Task: estimate the r2SCAN result for Rb3BiF6 (R3, no. 146).
Answer: unit cell dimension a 6.829 Å and cell length c 16.31 Å

Q: What does r2SCAN give for phosphorus substituting for oxygen (2-fold site) in α-V2O5 (1 in 20)?
A: The unit cell dimension a is 3.576 Å, the b lattice parameter is 11.86 Å, the cell length c is 4.261 Å, the mean distance between the dopant and its 2 nearest neighbours is 2.368 Å and the per-atom volume change ΔV/V_0 is 2.823 %.

Task: estimate the r2SCAN result for Cd4Hg3ZnS8 (Pm, no. 6).
Answer: unit cell dimension a 10.10 Å, b lattice parameter 4.115 Å and cell length c 10.11 Å

Experiment gives TbTi2Ga4 (I4/mmm) a = 6.704, c = 5.478 Å (YbMo2Al4 type).
Q: What does PBEsol give for TbTi2Ga4 (I4/mmm, no. 139)?
A: The unit cell dimension a is 6.675 Å and the cell length c is 5.378 Å.

Q: What does r2SCAN give for cobalt substituting for vanadium in L12 VRh3 (1 in 8)?
A: The unit cell dimension a is 3.773 Å, the mean distance between the dopant and its 12 nearest neighbours is 2.680 Å and the per-atom volume change ΔV/V_0 is -0.110 %.

Q: What does r²SCAN+D3(BJ) give for bismuth substituting for niobium in 1T-NbTe2 (25% Bi)?
A: The unit cell dimension a is 3.931 Å, the cell length c is 6.613 Å, the mean distance between the dopant and its 6 nearest neighbours is 3.004 Å and the per-atom volume change ΔV/V_0 is 9.510 %.

Task: estimate the HSE06 result for Ni substituting for Fe in CaFeSbO5 (C2/c) (1 in 4).
Answer: unit cell dimension a 6.792 Å, b lattice parameter 9.155 Å, cell length c 7.362 Å, mean distance between the dopant and its 4 nearest neighbours 1.834 Å and per-atom volume change ΔV/V_0 -0.692 %

Q: What does r²SCAN+D3(BJ) give for vanadium substituting for zirconium in ZrBr2I2 (P-1, no. 2) (1 in 6)?
A: The unit cell dimension a is 6.974 Å, the b lattice parameter is 7.661 Å, the cell length c is 7.660 Å, the mean distance between the dopant and its 2 nearest neighbours is 2.323 Å and the per-atom volume change ΔV/V_0 is -1.640 %.

Q: What does r2SCAN give for SrCa5Ag6 (P2/m, no. 10)?
A: The unit cell dimension a is 5.286 Å, the b lattice parameter is 7.385 Å and the cell length c is 8.345 Å.

Q: What does r2SCAN give for aluminum substituting for zinc (site 2 of 5) in Y2AuZn7 (C222, no. 21) (1 in 21) (remark: doubtful: the k-mesh, or the interpolation on it, may be too coarse)?
A: The unit cell dimension a is 5.740 Å, the b lattice parameter is 5.757 Å, the cell length c is 10.91 Å and the mean distance between the dopant and its 8 nearest neighbours is 2.701 Å.

Q: What does r2SCAN give for fluorine substituting for sulfur (site 2 of 3) in V5S8 (C2/m, no. 12) (1 in 16)?
A: The unit cell dimension a is 11.32 Å, the b lattice parameter is 6.881 Å, the cell length c is 8.046 Å, the mean distance between the dopant and its 3 nearest neighbours is 2.140 Å and the per-atom volume change ΔV/V_0 is 3.868 %.

Q: What does r2SCAN give for Y5IrZn4 (P4/mmm, no. 123)?
A: The unit cell dimension a is 3.530 Å and the cell length c is 17.71 Å.

Task: estimate the r2SCAN result for YRh2As2 (P4/nmm, no. 129).
Answer: unit cell dimension a 4.212 Å, cell length c 9.934 Å, theoretical density 8.379 g/cm³, mean NN distance 2.579 Å and minimum nearest-neighbour distance 2.381 Å

In the lab, Ba6Ni5O15 (R32) shows a = 9.889, c = 12.867 Å (single crystal, single-crystal X-ray diffraction).
Q: What does r2SCAN give for Ba6Ni5O15 (R32, no. 155)?
A: The unit cell dimension a is 9.930 Å and the cell length c is 12.74 Å.

Task: estimate the r2SCAN result for LaAu2ZnGa (F222).
Answer: unit cell dimension a 6.142 Å, b lattice parameter 6.187 Å, cell length c 11.06 Å, theoretical density 10.56 g/cm³, mean NN distance 2.743 Å and mean bond length at the Ga site for 4-fold coordination 2.588 Å

Q: What does r2SCAN give for gallium substituting for indium (next to 3 Ag and 9 In) in Ag3In4Sn (P3m1, no. 156) (1 in 16) (remark: doubtful: the cells may differ in a second way, such as a distortion that only some of them made, so their differences needn't come from the stated change)?
A: The unit cell dimension a is 3.159 Å, the cell length c is 21.10 Å, the mean distance between the dopant and its 12 nearest neighbours is 3.119 Å and the per-atom volume change ΔV/V_0 is -0.333 %.

Q: What does PBEsol give for cadmium substituting for silver (next to 6 Ag, 3 Co and 3 Ni) in Co5Ni3Ag2 (P3m1, no. 156) (12.5% Cd)?
A: The unit cell dimension a is 2.562 Å, the cell length c is 20.81 Å, the mean distance between the dopant and its 12 nearest neighbours is 2.657 Å and the per-atom volume change ΔV/V_0 is 0.354 %.

Task: estimate the r²SCAN+rVV10 result for PtPdS4 (P21/c).
Answer: unit cell dimension a 7.791 Å, b lattice parameter 5.450 Å, cell length c 5.538 Å and cell angle beta (conventional cell) 93.46 °

Q: What does r2SCAN give for germanium substituting for arsenic in Cu3AsS2Se2 (Fmm2, no. 42) (1 in 4)?
A: The unit cell dimension a is 7.566 Å, the b lattice parameter is 7.690 Å, the cell length c is 10.79 Å, the mean distance between the dopant and its 4 nearest neighbours is 2.328 Å and the per-atom volume change ΔV/V_0 is -0.401 %.

Q: What does r2SCAN give for Hf3Ni4As4 (Fmm2, no. 42)?
A: The unit cell dimension a is 8.139 Å, the b lattice parameter is 8.139 Å and the cell length c is 11.38 Å.

Q: What does r2SCAN give for TiWN2 (P3m1, no. 156)?
A: The unit cell dimension a is 3.076 Å and the cell length c is 11.67 Å.

Q: What does r2SCAN give for Ge substituting for Si in Ir3NiSi2 (P-4m2) (1 in 8)?
A: The unit cell dimension a is 3.926 Å, the cell length c is 5.565 Å, the mean distance between the dopant and its 8 nearest neighbours is 2.447 Å and the per-atom volume change ΔV/V_0 is 0.905 %.

Q: What does r2SCAN give for S substituting for O (site 3 of 4) in TiVO4 (P-1) (1 in 24)?
A: The unit cell dimension a is 3.788 Å, the b lattice parameter is 6.290 Å, the cell length c is 6.610 Å, the mean distance between the dopant and its 4 nearest neighbours is 2.376 Å and the per-atom volume change ΔV/V_0 is 2.676 %.

Q: What does r2SCAN give for arsenic substituting for sulfur (site 4 of 7) in Cd4Zn3S7 (Imm2, no. 44) (1 in 14)?
A: The unit cell dimension a is 4.006 Å, the b lattice parameter is 3.943 Å, the cell length c is 40.65 Å, the mean distance between the dopant and its 4 nearest neighbours is 2.501 Å and the per-atom volume change ΔV/V_0 is 0.851 %.